Simulation summary

crystal  symmetry  method  result  lab value
V2NaO5  Pmmn  r2SCAN+U  computed direct gap E_g^dir 0.91 eV  optical gap 0.9 eV (single crystal, 300 K, ellipsometry)
(10-11)-oriented Ga2In6Sr3BaGe15 surface  R3  r²SCAN  γ_surf 0.67 J/m²  -